DFT results

DFT (PBE) predicts that ErRh₂Si (Cmcm) (remark: 4f moments left out) has a magnetic moment per atom of 0.00 μ_B/atom. DFT (r2SCAN) gives Pt₂CuZn (P4/mmm) an average volume per atom of 13.8 Å³/atom. r2SCAN+U predicts that Ba2ZnUO6 (Fm-3m) has a D_calc of 7.55 g/cm3 and a decomposition energy ΔEd (compound minus competing phases) of 8 meV/atom. PBEsol+U+V gives KFeO₂ (Pna2₁) (element: Fe) an average U value from linear response theory of 6.37 eV, a mean linear-response V (metal–ligand) of 1.59 eV and a d character of the VBM (PBEsol+U+V) of 13 %. DFT (r2SCAN) gives CaPt₃O₆ (Cmmm) a magnetic moment per atom of 0.00 μ_B/atom. DFT (r2SCAN) predicts that Zr₂MnFe₃ (R3̄m) (spin-unpolarized) has an average volume per atom of 13.6 Å³/atom. DFT (r2SCAN) predicts that FeVF₆ (P2₁/c) has an exchange splitting of the conduction band minimum of 1.92 eV. r2SCAN+rVV10 predicts that KGdPdO₃ (C2/m) has a B0 of 91 GPa. DFT (r2SCAN) gives WC-type VN (P6̄m2) an average volume per atom of 8.5 Å³/atom. Experiment gives VN (Fm-3m) a volume of 8.79 Å³/atom (diffraction). DFT (r2SCAN) predicts that BaB₂O₃F₂ (P31m) has a magnetic moment per atom of 0.00 μ_B/atom. DFT (PBE) gives Li₅SiN₃ (C2/m) a magnetic moment per atom of 0.00 μ_B/atom. DFT (r2SCAN) predicts that FePd₂Cu (I4/mmm) has an average volume per atom of 13.5 Å³/atom. r2SCAN+rVV10 predicts that Cs₂PtF₆ (P3̄m1) has a B0 of 31 GPa. DFT (PBE) gives α-GaAsO4 (P3121) a D_calc of 3.95 g/cm3, a decomposition energy ΔEd (compound minus competing phases) of -82 meV/atom and a cohesion energy of 4.49 eV atom⁻¹. Experiment gives it a density of 4.2 g/cm³ (hexagonal, calculated from X-ray cell). DFT (r2SCAN) predicts that CaBe₂B₂O₆ (P1) has a magnetic moment per atom of 0.00 μ_B/atom. DFT (r2SCAN) gives NaNiF3 (R3) a magnetic moment per atom of 0.00 μ_B/atom. In experiments on NaNiF3 (phase not stated), the saturation moment per atom is 0.0118 μB (in a saturating field, 77 K, weak ferromagnetic moment of canted antiferromagnet). DFT (PBE) predicts that ScCo₃Be₂ (P6/mmm) has a maximum on-site magnetic moment of 0.88 μ_B, a magnetization of 0.38 T, an unsigned degree of spin polarisation at EF of 64 % and an energy gain of the FM state over the most stable alternative spin configuration of 8 meV per magnetic atom. r2SCAN+D4 gives PH₃F₂ (P6₃/mmc) a magnetic moment per atom of 0.00 μ_B/atom. DFT (PBE) gives Rb2CuTaSe4 (Fddd) a D_calc of 4.63 g/cm3, a decomposition energy ΔEd (compound minus competing phases) of -129 meV/atom and a cohesion energy of 3.94 eV atom⁻¹. r2SCANh gives Ca₂CdTeO₆ (P2₁/c) a theoretical smallest direct gap of 3.73 eV, a theoretical E_gap with SO coupling of 3.73 eV, a D_calc of 5.45 g/cm3 and a decomposition energy ΔEd (compound minus competing phases) of -1 meV/atom. In the lab, it shows a band gap of 3.9 eV (powder, diffuse reflectance). DFT (r2SCAN) gives NaMn₄P₃ (P4/mmm) a maximum on-site magnetic moment of 3.69 μ_B, a magnetization of 0.00 T and an energy gain of the FM state over the most stable alternative spin configuration of -210 meV per magnetic atom. DFT (r2SCAN) gives KRuF₆ (R3̄m) an average volume per atom of 14.9 Å³/atom. DFT (HSE06) gives KNiCrF₆ (F4̄3m) (start: HSE06) a HSE06 starting-point band gap for G0W0 of 5.32 eV. r2SCAN0 predicts that ScP₃O₉ (Cc) has a magnetic moment per atom of 0.00 μ_B/atom.